Simulation summary

Cu3Si in C2/m, no. 12, neutral missing silicon atom (VSi), 32-atom cell | DFT-HSE06 | density of states within about 0.4 eV of the Fermi energy: 0.225 states/eV per atom
BaPdP in P-6m2, (11-20) surface, 10.4 Å film | optPBE-vdW | calculated E_gap: 0.00 eV
RaFAt in P4/nmm | DFT-PBEsol | elastic stiffness coefficient c33: 29.60 GPa | elastic stiffness coefficient c44: 17.78 GPa | Poisson's ratio (Hill): 0.290 | aggregate compressional wave velocity V_P: 2.455 km s⁻¹ | polycrystalline shear wave velocity: 1.335 km s⁻¹ | elastic Debye temperature θ_D: 140.6 K
MgSc5Cu4Ni2 in Cm | r2SCAN+rVV10 | density of states within about 0.4 eV of the Fermi energy: 0.634 states/eV per atom
Sc6Rh5Ge in Immm, no. 71, neutral missing rhodium atom (VRh) (site 3 of 3), 24-atom cell | HSEsol | density of states within about 0.4 eV of the Fermi energy: 0.396 states/eV per atom
ScAsTe in Pnma, no. 62 | DFT-PBEsol | wavenumber of the lowest-lying optical phonon at the Brillouin zone centre (negative if imaginary): 79.96 1/cm
Be2Hf in P6/mmm, no. 191 | DFT (LDA) | density of states within about 0.2 eV of the Fermi energy: 0.554 states/eV per atom | average v_F: 4.789 10⁵ m/s
CuInS2, (010) thin film, about 8 Å thick (on the ordered crystal's own axes), with Se for the outermost S | HISS | calculated E_gap: 2.24 eV
paramontroseite VO2 in Pnma, no. 62, chlorine-on-oxygen substitution (Cl_O) (site 1 of 2), 1 in 16 | HISS | net magnetic moment of the simulation cell (spin only): 9 μ_B | largest local spin magnetic moment μ_spin: 1.590 μ_B
SrSn4 in Cmcm | DFT-r2SCAN | V/N: 29.0 Å^3/atom [measured: volume 28.32 Å³/atom (293 K, diffraction)]
Ti4Ni2P3 in Amm2, no. 38, neutral missing titanium atom (VTi) (site 3 of 3), 36-atom cell | OFR2 | density of states within about 0.4 eV of the Fermi energy: 0.627 states/eV per atom
ScPd5Ag2, (100) film, about 8 Å thick ({110} on the underlying tetragonal axes), with Zn for the outermost Ag | DFT-PBEsol | mean nearest-neighbour distance: 2.685 Å | out-of-plane distance between the outermost atoms: 5.890 Å | shortest interatomic distance between a substituted site and the remainder of the film: 2.678 Å